DFT results

SrCoPdO6 in P-31m, -1% uniaxial strain along [0001] by r2SCAN (remark: doubtful: two programs disagree under PBEsol) => DOS within ~0.4 eV of E$_F$ 0.618 states/eV per atom, spin polarization near the Fermi level -29.70 %
L10 PtMn, +2.25% strain along [100], no Poisson relaxation by PBEsol (remark: doubtful: the run may have ended in a false, metastable or unconverged electronic or spin state) => DOS within ~0.4 eV of E$_F$ 0.608 states/eV per atom, largest atomic spin magnetic moment 3.579 Bohr magnetons; vs lab value: unstrained PtMn (P4/mmm): ordered moment 4.3 μB (powder, for Mn, 295 K, neutron diffraction)
Y$_4$BSeS$_2$ in No. 74, Imma ordered phase, 62% dissimilar pairs by N12 => DOS within ~0.4 eV of E$_F$ 0.326 states/eV per atom
TiMoWO9 in P4mm by optB88-vdW+U => DOS within ~0.4 eV of E$_F$ 0.525 states/eV per atom, largest atomic spin magnetic moment 0.000 Bohr magnetons
ordered Sn$_2$ZnS$_{1.5}$Se$_{1.5}$ in No. 12 by SOGGA => DOS within ~0.4 eV of E$_F$ 0.138 states/eV per atom
ZrRhP in Pnma by PBEsol => DOS within ~0.4 eV of E$_F$ 0.268 states/eV per atom
NbSe$_2$ in No. 194 by LDA => DOS within ~0.4 eV of E$_F$ 0.621 states/eV per atom
Mn2Pd4InSn in R-3m, no spin by LDA => DOS within ~0.4 eV of E$_F$ 1.841 states/eV per atom
Fe$_3$AlGe$_2$ in No. 191, antiferromagnetic order between adjacent (0001) planes by PBEsol+SOC => DOS within ~0.4 eV of E$_F$ 0.613 states/eV per atom, largest atomic spin magnetic moment 1.547 Bohr magnetons, magnitude of the largest atomic orbital magnetic moment 0.048 Bohr magnetons, total energy with respect to the ferromagnetically initialised solution -9.65 meV per Fe atom
Ni5AgIn9 in P31m, -1% biaxial strain in the (0001) plane by PBEsol => DOS within ~0.4 eV of E$_F$ 0.292 states/eV per atom, mean in-plane stress (negative in compression) -2.169 GPa
Pb$_3$Nb$_2$SnO$_9$ in No. 164 by GAM => DOS within ~0.4 eV of E$_F$ 0.373 states/eV per atom
ordered MgNi$_5$As$_{1.5}$P$_{0.5}$ in No. 5, +3% biaxial strain in (010), no Poisson relaxation by HSEsol => DOS within ~0.4 eV of E$_F$ 0.393 states/eV per atom, energy difference ΔE with respect to the unstrained lattice 23.54 meV per atom, mean in-plane stress (negative in compression) 9.296 GPa
CdSnAs$_2$ in No. 40 by GAM => DOS within ~0.4 eV of E$_F$ 0.177 states/eV per atom
MnPt9Au2 in P4/mmm, -0.75% biaxial strain in the (100) plane by optB88-vdW => DOS within ~0.4 eV of E$_F$ 0.937 states/eV per atom, spin polarization near the Fermi level 7.12 %, largest atomic spin magnetic moment 3.633 Bohr magnetons
Mn$_2$Rh$_3$Ge in No. 194, same cell size and shape as Mn$_2$Co$_3$Ge by LDA => DOS within ~0.4 eV of E$_F$ 1.061 states/eV per atom, spin polarization near the Fermi level 2.03 %, largest atomic spin magnetic moment 3.183 Bohr magnetons
NbCo$_3$NiAg in No. 8, Cm ordered phase, 33% dissimilar pairs by HSE06 => DOS within ~0.4 eV of E$_F$ 0.361 states/eV per atom, spin polarization near the Fermi level -11.28 %, largest atomic spin magnetic moment 2.050 Bohr magnetons